With DFT (r2SCAN), we obtain for GdCoGa2 [Cmcm] a K_0 of 91 GPa.

Calculations on Ba2AgO3 [Immm] with hybrid DFT (HSE06) yield a mass density of 6.57 g/cm³ and an energy above the convex hull of competing phases of 3 meV per atom.

Calculations on Co4SnS8 [F-43m] with DFT (r2SCAN) yield a K_0 of 82 GPa.

Calculations on HfVTc [Imma] with DFT (r2SCAN) yield a shear modulus μ of 72 GPa and an elastic modulus of 192 GPa.

With DFT (r2SCAN), we obtain for W2Al [I4/mmm] a shear modulus μ of 100 GPa and an elastic modulus of 263 GPa.

With r²SCAN+U, we obtain for NiOsO4 [Cmmm] a formation energy per atom of -1.06 eV/atom.

With DFT (r2SCAN), we obtain for the (011) face of La2Ni4Zn5 [Fmmm] (no spin) (remark: perhaps lowered by a distortion) a surface energy per unit area of 1.21 J/m2.

With r²SCAN+U, we obtain for SrCu3Hf4O12 [Im-3] a formation energy per atom of -2.89 eV/atom.

With DFT (r2SCAN), we obtain for MgNi2P [Pnma] a volume of 12.6 Å³/atom.

Calculations on the (100) face of Sr2ZnReO6 [I4/m] with DFT (r2SCAN) yield an E_vac − E_F of 3.85 eV.

With DFT (r2SCAN), we obtain for Sr2O(CN2) [R-3m] a mass density of 3.79 g/cm³, an energy above the convex hull of competing phases of 27 meV per atom and a cohesion energy of 5.56 eV/atom.

With DFT (r2SCAN), we obtain for Fe3Pt2 [I4/mmm] a volume of 13.6 Å³/atom.

Calculations on Sr2Ca2Sb2O [I4/mmm] with hybrid DFT (HSE06) yield a calculated band gap E_g of 1.43 eV.

Calculations on the (010) face of potassium beryllium phosphate [Pna21] with DFT (r2SCAN) yield a surface energy per unit area of 0.64 J/m2.

When SrO (Fm-3m) is measured, the smallest direct gap is 5.79 eV (at X, at an unstated temperature, by optical measurements, on a single crystal) and the band gap is 6.0 eV (NaCl type, approximate). Calculations on rock-salt SrO [Fm-3m] with hybrid DFT (HSE06) yield a calculated E_g (direct) of 4.89 eV and a calculated E_gap with SO coupling of 4.77 eV.

With DFT (r2SCAN), we obtain for the (10-12) surface of ScAuSi [P-6m2] a surface energy per unit area of 1.42 J/m2.

With DFT (r2SCAN), we obtain for CaFe6Ga6 [Immm] a formation energy per atom of -0.20 eV/atom.

Calculations on In2AsSe [P-3m1] (no spin) with r²SCAN+rVV10 yield a mass density of 5.47 g/cm³ and a cohesion energy of 3.22 eV/atom.

With DFT (r2SCAN), we obtain for Fe2Co3Al [P-3m1] a maximum on-site magnetic moment of 3.00 μ_B, a magnetization of 1.71 T, a Fermi-level spin polarization magnitude of 100 % and an energy gain of the FM state over the most stable alternative spin configuration of 142 meV per magnetic atom.

Calculations on LaNiGa [Pnma] with DFT (r2SCAN) yield a formation energy per atom of -0.57 eV/atom.

Calculations on Ag2SiS3 [Cmc21] (gap: HSE06, wavelength: 589, thickness: 500) with DFT (r2SCAN) yield a calculated Kane parameter E_p for the transition across the lowest direct bandgap of 4.32 eV.

With r²SCAN's bands with HSE06's correction to the gap (with spin-orbit coupling), we obtain for sulvanite Cu3NbS4 [P-43m] (temperature: 300, doping: 20) a calculated E_g with SOC (negative values indicate band overlap) of 2.57 eV.

In experiments on Si (Fd-3m), the cohesive energy is 4.63 eV per atom (0 K). With AFQMC on cohesion (with the RPA's size correction), we obtain for diamond cubic silicon an AFQMC cohesive energy of 4.76 eV/atom and a ratio of the correlation contribution to the total cohesive energy of 37 %.

With hybrid DFT (HSE06), we obtain for half-Heusler ZrPdGe [F-43m] a calculated band gap E_g of 0.88 eV.

Calculations on Ni5GeO4(BO3)2 [Pnma] with r²SCAN+U yield a K_0 of 193 GPa.

Calculations on CuPN2 [I-42d] with AFQMC on the volume (with the RPA's size correction) yield a bulk modulus from auxiliary-field quantum Monte Carlo of 232.8 GPa, a V_AFQMC of 9.60 Å³/atom and an AFQMC volume correction of 0.3 %.

With r²SCAN+rVV10, we obtain for Ba(C6H4O2N)(NO3) [P-1] a mass density of 2.62 g/cm³, an energy above the convex hull of competing phases of 395 meV per atom and a cohesion energy of 5.22 eV/atom.

With DFT (r2SCAN), we obtain for Ti4GaC3 [P63/mmc] a volume of 11.9 Å³/atom.

Calculations on ZrMnSi2 [Pbam] with DFT (r2SCAN) yield a magnetic moment per atom of 0.00 Bohr magnetons per atom.

With r²SCAN+U, we obtain for delafossite silver ferrite [R-3m] a formation energy per atom of -1.17 eV/atom.

With r²SCAN+rVV10, we obtain for Rb2TeS4 [C2] a volume of 33.2 Å³/atom.

In the lab, ZnS0.5Te0.5 (alloy) shows a band gap of 2.36 eV. With HSE06+D3, we obtain for Zn2TeS [P-4m2] a calculated E_g (direct) of 1.95 eV, a calculated E_gap with SO coupling of 1.71 eV, a mass density of 5.21 g/cm³ and an energy above the convex hull of competing phases of 62 meV per atom.